Crystal & Symmetry & Case & Functional & Remark & Result & expt. \\
\hline
In4AlN5 & Imm2 & +2.4% uniaxial strain along [010], other dimensions held & SevenNet-l3i5 (machine-learned potential) & - & energy relative to the unstrained cell 6.226 meV/atom; uniaxial stress, positive in tension 5.506 GPa & - \\
Cu$_2$VTeS$_3$ & Cm & +1.5% equibiaxial strain in (001) & r²SCAN+D3(BJ) & - & volume 22 Å³ per atom & - \\
CuGePS & R3m & - & DFT-r2SCAN & - & lattice constant a 3.747 Å; lattice constant c 18.46 Å; density 4.420 g/cm³; mean distance to the nearest neighbour 2.215 Å & - \\
Cs$_2$Mn$_4$Se$_3$S & Amm2 & - & DFT-PBEsol & not the ground state & energy of formation -0.6 eV per atom & - \\
RbZnCdBO$_3$Cl$_2$ & R3 & - & DFT-PBEsol & - & mean electron mass 0.52 electron masses & - \\
Al$_3$BN$_4$ & P$\bar{4}$3m & at a pressure of 6 GPa & DFT (LDA) & without LO-TO splitting & top optical phonon 794 cm⁻¹ & - \\
LiSn intermetallic & P2/m & - & DFT-PBEsol & - & lattice constant a 5.093 Å; lattice constant b 3.176 Å; lattice constant c 7.665 Å; density 5.231 g/cm³; mean distance to the nearest neighbour 2.961 Å; β of the conventional cell 105.2 ° & a = 5.17, b = 3.18, c = 7.74 Å (X-ray diffraction, on the paper's own axes) \\
HfTi$_2$Au intermetallic & P4/mmm & using the HfZr$_2$Au cell parameters & PET-OMat-S (machine-learned potential) & without LO-TO splitting & top optical phonon 175 cm⁻¹ & - \\